Simulation summary

PET-OMat-S+D3(BJ) (machine-learned potential) run on δ-GaSe [P63mc] (remark: without LO-TO splitting) finished: top zone-centre optical mode = 300 cm^-1; vs expt.: GaSe (P-6m2): highest zone-centre phonon 306 cm⁻¹ (Raman)
r²SCAN+rVV10 run on HfWS₂Te₂ [P6̄m2, no. 187] (remark: without LO-TO splitting) finished: top zone-centre optical mode = 377 cm^-1
r2SCAN run on A15 V₃Au (remark: without LO-TO splitting) finished: top zone-centre optical mode = 241 cm^-1
PBEsol run on SrTiO3 [R3c] (remark: without LO-TO splitting) finished: top zone-centre optical mode = 823 cm^-1; vs expt.: SrTiO3 (cubic perovskite, Pm-3m): highest zone-centre phonon 546.1 cm⁻¹ (single crystal, 300 K, FTIR reflectivity)
r2SCAN run on W₃Fe₅ [P4/mmm, no. 123] (remark: without LO-TO splitting) finished: top zone-centre optical mode = 311 cm^-1
PBEsol run on Ba2YTaO6 [I4/m] (remark: without LO-TO splitting) finished: top zone-centre optical mode = 802 cm^-1
PET-OMat-S (machine-learned potential) run on Sc₃ZrCu₂ [P4/mmm, no. 123], (001) biaxial strain, ε = +1.2% (remark: without LO-TO splitting) finished: top zone-centre optical mode = 210 cm^-1
PBEsol run on CaV₂O₆ [C2/m, no. 12] (remark: without LO-TO splitting) finished: top zone-centre optical mode = 995 cm^-1; vs expt.: highest zone-centre phonon 958 cm⁻¹ (powder, Raman spectroscopy)
SevenNet-0 (machine-learned potential) run on In₃GaSbAs₃ [Amm2, no. 38], (100) biaxial strain, ε = +2.4% (remark: without LO-TO splitting) finished: top zone-centre optical mode = 185 cm^-1
r2SCAN run on NaCl-type CdSe, (001) biaxial strain, ε = +1% (remark: without LO-TO splitting) finished: top zone-centre optical mode = 104 cm^-1; vs expt.: unstrained CdSe (P63mc): zone-centre TO phonon 170 cm⁻¹
PBEsol run on M'-YTaO4 [P2/c], -1% biaxial strain in the (100) plane (remark: without LO-TO splitting) finished: top zone-centre optical mode = 803 cm^-1; vs expt.: unstrained YTaO4 (M' (modified monoclinic), P2/c): highest zone-centre phonon 818 cm⁻¹ (powder, Raman-active modes only, Raman spectroscopy)
r2SCAN run on Co₂HfSi₂ [I4/mmm, no. 139] (remark: without LO-TO splitting) finished: top zone-centre optical mode = 537 cm^-1
MACE-MPA-0 (machine-learned potential) run on Na₂ZnSiSe₂S₂ [C2, no. 5] (remark: without LO-TO splitting) finished: top zone-centre optical mode = 479 cm^-1
SevenNet-l3i5 (machine-learned potential) run on WC-type NbN [P6̄m2, no. 187] (remark: without LO-TO splitting) finished: top zone-centre optical mode = 540 cm^-1
PET-OMat-S (machine-learned potential) run on In2Al3P2Sb3 [R3m], at 2 GPa (remark: without LO-TO splitting) finished: top zone-centre optical mode = 433 cm^-1
SevenNet-0 (machine-learned potential) run on K₄SiGeSb₄ [I222, no. 23] (remark: without LO-TO splitting) finished: top zone-centre optical mode = 269 cm^-1
r2SCAN run on BaSiF6 [R-3m], +1% uniaxial strain along [0001] (remark: without LO-TO splitting) finished: top zone-centre optical mode = 714 cm^-1
r2SCAN run on V₅Ru [Cmmm, no. 65], (100) biaxial strain, ε = +0.75% (remark: without LO-TO splitting) finished: top zone-centre optical mode = 301 cm^-1
rVV10 run on InBrI₂ [Cm, no. 8] (remark: without LO-TO splitting) finished: top zone-centre optical mode = 227 cm^-1
PBEsol run on Ba₂CaMgZn₂Se₆ [C2/m, no. 12] (remark: without LO-TO splitting) finished: top zone-centre optical mode = 256 cm^-1
r2SCAN run on Pb₂AlNbO₆ [Fm3̄m, no. 225] (remark: without LO-TO splitting) finished: top zone-centre optical mode = 814 cm^-1
SevenNet-l3i5 (machine-learned potential) run on PdPtH₆ [R3̄, no. 148], (101̄0) biaxial strain, ε = +1.6% (remark: without LO-TO splitting) finished: top zone-centre optical mode = 1661 cm^-1
HSE06 run on MgYZnGe₂ [P3m1, no. 156] (remark: without LO-TO splitting) finished: top zone-centre optical mode = 273 cm^-1
LDA run on CuAlSe₂ [Pm, no. 6], under 0.5 GPa pressure (remark: without LO-TO splitting) finished: top zone-centre optical mode = 381 cm^-1
HSE06 run on CoPd₃Si₈ [Cmmm, no. 65] (remark: without LO-TO splitting) finished: top zone-centre optical mode = 395 cm^-1
PBEsol run on VBiO₅ [C2/c, no. 15], cell parameters taken from VSbO₅ (remark: without LO-TO splitting) finished: top zone-centre optical mode = 896 cm^-1
r2SCAN run on RuNi₂Al₃ [P4/mmm, no. 123] (remark: without LO-TO splitting) finished: top zone-centre optical mode = 383 cm^-1
PBEsol run on MgCdSn₂P₄ [I4̄, no. 82] (remark: without LO-TO splitting) finished: top zone-centre optical mode = 360 cm^-1
Stillinger-Weber (force field) run on Hg₅S₃SeTe [R3m, no. 160] (remark: without LO-TO splitting) finished: top zone-centre optical mode = 340 cm^-1
PBEsol run on AgCuGa2 [I-4m2] (remark: without LO-TO splitting) finished: top zone-centre optical mode = 181 cm^-1
PET-OMat-S (machine-learned potential) run on WTiSi₄ [P4/nmm, no. 129] (remark: without LO-TO splitting) finished: top zone-centre optical mode = 397 cm^-1
PET-MAD-S 1.6 (machine-learned potential) run on TiMoSi₂ [Pmm2, no. 25] (remark: without LO-TO splitting) finished: top zone-centre optical mode = 424 cm^-1